Calculated properties

When cubic NaTaO3 (at 16 GPa) is calculated with r²SCAN+D3(BJ)-ATM+SOC, the volume is 11.4 Å³ per atom. As measured, NaTaO3 (Pm-3m) at ambient pressure has a volume of 12.15 Å³/atom (diffraction).